At the r2SCAN+rVV10 level, A15 Zr3Au (Pm-3n) shows a length of lattice vector a of 5.488 angstrom. Experiment gives it a = 5.482 Å (A15).
At the vdW-DF-cx level, Heusler Mn2VGa shows a length of lattice vector a of 5.746 angstrom. In the lab, Mn2VGa (Fm-3m) shows a = 5.895 Å (polycrystal, 295 K, neutron diffraction).
At the RPBE level, orthorhombic Ca2Ge shows a length of lattice vector a of 7.809 angstrom, a b-axis lattice constant of 4.913 angstrom and a lattice parameter c of 9.206 angstrom. When Ca2Ge (Pnma) is measured, a = 7.734, b = 4.834, c = 9.069 Å (diffraction, on the paper's own axes).
According to LAK, 2-MnP4 has a length of lattice vector a of 5.138 angstrom, a b-axis lattice constant of 5.878 angstrom, a lattice parameter c of 5.907 angstrom, a unit-cell parameter α of 107.29 deg, a unit-cell angle β of 115.83 deg and a unit-cell parameter γ of 93.51 deg. In the lab, it shows a = 5.861, b = 5.104, c = 5.836 Å (diffraction, on the paper's own axes).
According to HSE, Ca1 Zn2 (Imma) has a length of lattice vector a of 4.620 angstrom, a b-axis lattice constant of 7.401 angstrom and a lattice parameter c of 7.628 angstrom. Experiment gives it a = 4.591, b = 7.337, c = 7.667 Å (on the paper's own axes).
At the r2SCAN+D3 level, ferroelectric LiTaO3 (R3c) shows a length of lattice vector a of 5.113 angstrom and a lattice parameter c of 13.762 angstrom. Experimentally, it has a = 5.154, c = 13.783 Å (single crystal).
At the r2SCAN+rVV10 level, C15 TaV2 (Fd-3m) shows a length of lattice vector a of 7.081 angstrom. Experiment gives it a = 7.16 Å (diffraction).
According to r²SCAN, K1 P3 Si2 (C2/c) has a length of lattice vector a of 10.172 angstrom, a b-axis lattice constant of 10.172 angstrom, a lattice parameter c of 21.117 angstrom and a unit-cell angle β of 96.92 deg.
At the r²SCAN level, Eu3 In2 P4 (Pnnm) shows a length of lattice vector a of 6.635 angstrom, a b-axis lattice constant of 16.012 angstrom and a lattice parameter c of 4.283 angstrom. Experimentally, it has a = 6.699, b = 16.097, c = 4.271 Å (90 K, diffraction, on the paper's own axes).
According to optB88-vdW, ZrSe3 (P21/m) has a length of lattice vector a of 5.467 angstrom, a b-axis lattice constant of 3.775 angstrom, a lattice parameter c of 9.545 angstrom and a unit-cell angle β of 97.30 deg. When it is measured, a = 5.415, b = 3.753 Å (monoclinic quasi-1D ZrSe3, 300 K, powder XRD, on the paper's own axes).
At the vdW-DF2 level, orthorhombic GeS (Pnma) shows a length of lattice vector a of 11.420 angstrom, a b-axis lattice constant of 3.774 angstrom and a lattice parameter c of 4.728 angstrom. In experiments on GeS (Pnma), a = 10.494, b = 3.642, c = 4.305 Å (orthorhombic layered, single crystal, 300 K, single-crystal XRD, on the paper's own axes).
According to SCAN, antifluorite K2Te has a length of lattice vector a of 8.150 angstrom. Measurements on it find a = 8.233 Å (diffraction).
At the optB86b-vdW level, CsCl-type RhGa shows a length of lattice vector a of 3.018 angstrom. Measurements on RhGa (Pm-3m) find a = 3.01 Å (CsCl type).
At the revPBE level, face-centered cubic Pb shows a length of lattice vector a of 5.088 angstrom. In experiments on it, a = 4.95 Å (polycrystal, 298 K, X-ray powder diffraction).
At the HSEsol level, Ni2TaAl (Fm-3m) shows a length of lattice vector a of 5.890 angstrom. Experimentally, it has a = 5.949 Å (Cu2MnAl type).
At the HSE06+D3 level, A15 V3Si (Pm-3n) shows a length of lattice vector a of 4.575 angstrom. In experiments on it, a = 4.712 Å.
At the RPBE level, aragonite (CaCO3) shows a length of lattice vector a of 5.985 angstrom, a b-axis lattice constant of 5.076 angstrom and a lattice parameter c of 8.136 angstrom. In the lab, CaCO3 (Pnma) shows a = 5.742, b = 4.963, c = 7.968 Å (diffraction, on the paper's own axes).
At the rev-vdW-DF2 level, tetragonal EuVO4 (I41/amd) shows a length of lattice vector a of 7.280 angstrom and a lattice parameter c of 6.391 angstrom. Experimentally, it has a = 7.19, c = 6.33 Å (ZrSiO4 type).
At the GGA-PBEsol level, alpha-CoI2 (P-3m1) shows a length of lattice vector a of 3.797 angstrom and a lattice parameter c of 6.285 angstrom. In experiments on CoI2 (P-3m1), a = 3.96, c = 6.65 Å (CdI2 type).
At the optB86b-vdW level, Ag1 In3 K2 Se6 (C2/c) shows a length of lattice vector a of 11.718 angstrom, a b-axis lattice constant of 11.714 angstrom, a lattice parameter c of 21.390 angstrom and a unit-cell angle β of 98.14 deg.
According to HSEsol, B3 Ba5 F1 O9 (Pnma) has a length of lattice vector a of 7.577 angstrom, a b-axis lattice constant of 14.675 angstrom and a lattice parameter c of 10.197 angstrom. Measurements on it find a = 7.608, b = 14.83, c = 10.287 Å (293 K, diffraction, on the paper's own axes).
At the GGA-PBEsol level, C2 Co1 Lu1 (Amm2) shows a length of lattice vector a of 3.395 angstrom, a b-axis lattice constant of 4.443 angstrom and a lattice parameter c of 5.860 angstrom. Measurements on it find a = 3.423, b = 4.489, c = 5.992 Å (orthorhombic CeNiC2-type, 298 K, Amm2 setting, single crystal XRD, on the paper's own axes).
According to r2SCAN+D3, dhcp La has a length of lattice vector a of 3.734 angstrom and a lattice parameter c of 11.875 angstrom. In experiments on it, a = 3.774, c = 12.17 Å (four-layer hexagonal close-packed cell).
According to GGA-PBE, Zn2MoO4(TeO3) (P21) has a length of lattice vector a of 5.211 angstrom, a b-axis lattice constant of 8.762 angstrom, a lattice parameter c of 7.396 angstrom and a unit-cell angle β of 100.96 deg.
According to r2SCAN+rVV10, Ti2GaN (P63/mmc) has a length of lattice vector a of 2.990 angstrom and a lattice parameter c of 13.222 angstrom. Measurements on it find a = 3.003 Å (hexagonal).
At the r2SCAN+D3 level, graphite (C) (P63/mmc) shows a length of lattice vector a of 2.455 angstrom and a lattice parameter c of 6.732 angstrom. As measured, it has a = 2.46, c = 6.7 Å (graphite, 300 K).
At the HSEsol level, L12 Ni3Si shows a length of lattice vector a of 3.431 angstrom. In the lab, it shows a = 3.5 Å (L1_2).
At the revPBE+D3 level, skutterudite LaRu4P12 shows a length of lattice vector a of 7.971 angstrom. Experiment gives LaRu4P12 (Im-3) a = 8.056 Å (filled skutterudite, Sn flux grown).
At the r2SCAN-L level, Bi1 P1 S4 (Ibca) shows a length of lattice vector a of 11.198 angstrom, a b-axis lattice constant of 10.679 angstrom and a lattice parameter c of 19.791 angstrom. As measured, it has a = 10.601, b = 11.112, c = 19.661 Å (diffraction, on the paper's own axes).
At the BLYP level, GdRh2Si2 (I4/mmm) shows a length of lattice vector a of 4.147 angstrom and a lattice parameter c of 10.164 angstrom. Measurements on it find a = 4.042, c = 9.986 Å (ThCr2Si2-type tetragonal, powder X-ray diffraction).
At the OFR2 level, hcp Hf shows a length of lattice vector a of 3.172 angstrom and a lattice parameter c of 5.012 angstrom. Measurements on it find a = 3.195, c = 5.051 Å (hcp).
At the vdW-DF2 level, Ir1 Se2 (Pnma) shows a length of lattice vector a of 22.068 angstrom, a b-axis lattice constant of 3.901 angstrom and a lattice parameter c of 6.238 angstrom. Experimentally, it has a = 20.94, b = 3.74, c = 5.93 Å (diffraction, on the paper's own axes).